GaCrSe3 (Pnma): calculated and measured properties

Volume
- calculated, r2SCAN meta-GGA: 24.13 Å³/atom
- calculated, r2SCAN+rVV10: 23.56 Å³/atom
- calculated, DFT (PBE): 24.71 Å³/atom
- expt.: 23.41 Å³/atom (diffraction)